DFT results

cubic GeS (Fm-3m), P = 7.5 GPa by DFT (PBEsol) => mean atomic volume 17 Å³/atom [lab value: GeS (Pnma) at ambient pressure: volume = 20.54 Å³/atom (diffraction)]
MgZnSc4O8 (F-43m) by mBJ => average electron effective mass 1.21 mₑ
HfWO5 (Pm), +1.2% [010]/[001] shear strain by HSE06@PBE => calculated lowest direct bandgap 3.478 eV
TiO2 (Pnma), (001) in-plane biaxial strain of -4.5% by DFT (PBEsol) => lattice constant a 5.663 angstrom, lattice constant b 3.560 angstrom, c lattice constant 9.459 angstrom, D_calc 2.782 g cm⁻³, avg. NN distance rNN 1.808 angstrom, shortest bond length from Ti to its first coordination sphere 1.758 angstrom [lab value: unstrained TiO2 (rutile, P42/mnm): density = 4.26 g/cm³ (white pigment)]
ZrCoBi (F-43m), +0.75% uniaxial strain along [110] by PET-OMAD-S (machine-learned potential) (remark: without LO-TO splitting) => maximum zone-center phonon frequency (no LO-TO splitting) 220 cm^-1
Hf2SnSiO8 (P-1) by HSE06@PBE => calculated electronic band gap 4.8 eV
Mn2FeCo (P4/mmm), -2% uniaxial strain along [001] by SCAN => calculated electronic band gap 0.0 eV
cubic SrTiO3 (Pm-3m), -2.4% biaxial strain in the (110) plane by MACE-MPA-0+D3(BJ) (machine-learned potential) => mean atomic volume 12 Å³/atom [lab value: unstrained SrTiO3 (Pm-3m): volume = 11.91 Å³/atom (diffraction)]
PtSe2, nanosheet, isotropic in-plane strain of +1.5% by DFT (r2SCAN) => calculated lowest direct bandgap 1.658 eV
KLiWCl6 (F-43m) by DFT (PBE) (remark: doubtful: it includes the strain energy of another functional's geometry) => E_form -1.2 eV per atom
NaMnO2 (P-1), -1.2% biaxial strain in the (001) plane by DFT-LDA => total magnetic moment per atom 0.0 Bohr magnetons per atom
InGa4Al3N8 (Cm) by SevenNet-0 (machine-learned potential) => Debye temperature from elastic constants 606.6 K
8H-SiC (P63mc), -4.5% uniaxial strain along [0001] by GFN1-xTB (tight binding) => mean atomic volume 11 Å³/atom [lab value: unstrained SiC (8-layer polytype, P63mc): volume = 10.34 Å³/atom (diffraction)]
AlSc3O6 (R3), ε = +3% along [0001], all other strain components zero by rigid-ion Morse (force field) => ΔE vs. the undeformed cell 9.762 meV atom⁻¹, uniaxial stress (tension positive) 9.417 GPa
FeNiAsBr (P3m1) by MACE-MPA-0 (machine-learned potential) => E_form -0.1 eV per atom
NaInO2 (R-3m), +1.6% biaxial strain in the (0001) plane by GLLB-SC => average electron effective mass 0.37 mₑ
HfSiO4 (F-43m) by SevenNet-0 (machine-learned potential) => Hill-averaged shear modulus GH 21.78 GPa, Young's modulus (Voigt–Reuss–Hill average) 61.49 GPa, polycrystalline Poisson's ratio ν (Hill average) 0.412, polycrystalline P-wave velocity 6.722 km/s, vt (polycrystal) 2.604 km/s, Debye temperature from elastic constants 307.7 K [lab value: HfSiO4 (I41/amd): Young's modulus = 297 GPa (powder, nanoindentation)]
NiRu2 (P-3m1) by DFT (PBEsol) => min. optical phonon freq. at Γ (imag. as negative) 109.2 cm^-1
Sn3S5Se (P3m1), +2% uniaxial strain along [11-20] by PBE+D3(BJ) => mean atomic volume 23 Å³/atom
Pd2Si (Fm-3m) by BLYP (remark: without LO-TO splitting) => maximum zone-center phonon frequency (no LO-TO splitting) 256 cm^-1
zincblende Si0.5Ge0.5, (001) in-plane biaxial strain of -0.75% by DFT (PBE) (remark: without LO-TO splitting) => maximum zone-center phonon frequency (no LO-TO splitting) 404 cm^-1 [lab value: Si0.5Ge0.5 (diamond-type random alloy, Fd-3m): highest zone-centre phonon = 490 cm⁻¹ (film, 300 K, Raman scattering)]
Ga3AlN2P2 (Cm), +1.5% [010]/[100] shear strain by DFT (PBEsol) => avg. NN distance rNN 2.046 angstrom, shortest bond length from N to its first coordination sphere 1.877 angstrom, maximum first-shell N–neighbour separation r_max 2.109 angstrom
Cd5HgSe3Te3 (Cm) by DFT-LDA => mean atomic volume 31 Å³/atom
TaNiAl (Cmmm) by DFT (PBEsol) => average DOS within approximately ±0.2 eV of the Fermi level 0.781 states/eV per atom
RuCu2 (I4/mmm) by DFT (PBE) => average DOS within approximately ±0.2 eV of the Fermi level 0.827 states/eV per atom, average Fermi velocity 4.241 10⁵ m/s
Al2BN3 (P63mc), at 4 GPa by DFT (r2SCAN) => lattice constant a 2.932 angstrom, c lattice constant 14.23 angstrom, D_calc 3.348 g cm⁻³, avg. NN distance rNN 1.710 angstrom, shortest bond length from N to its first coordination sphere 1.511 angstrom, maximum first-shell N–neighbour separation r_max 1.881 angstrom
α-MnTe, ε = -4.5% along [0001], all other strain components zero by DFT (r2SCAN) => total magnetic moment per atom 0.0 Bohr magnetons per atom
Mg4SnSiO8 (P3m1) by TPSS (remark: doubtful: it includes the strain energy of another functional's geometry) => E_form -2.5 eV per atom
VFeCl6, nanosheet by revPBE => E_form -1.1 eV per atom
Hf3SnO8 (Amm2) by HSE06@PBE => calculated lowest direct bandgap 4.460 eV
TaB2 (P63/mmc) by PW91 => calculated electronic band gap 0.0 eV [lab value: TaB2 (P6/mmm): band gap = 0 eV (metallic, no gap)]
Mg2HgIn2Pb (Pm), (010) in-plane biaxial strain of -3% by DFT (PBEsol) => lattice constant a 6.379 angstrom, lattice constant b 4.646 angstrom, c lattice constant 9.511 angstrom, D_calc 8.087 g cm⁻³, avg. NN distance rNN 3.048 angstrom, shortest bond length from In to its first coordination sphere 3.067 angstrom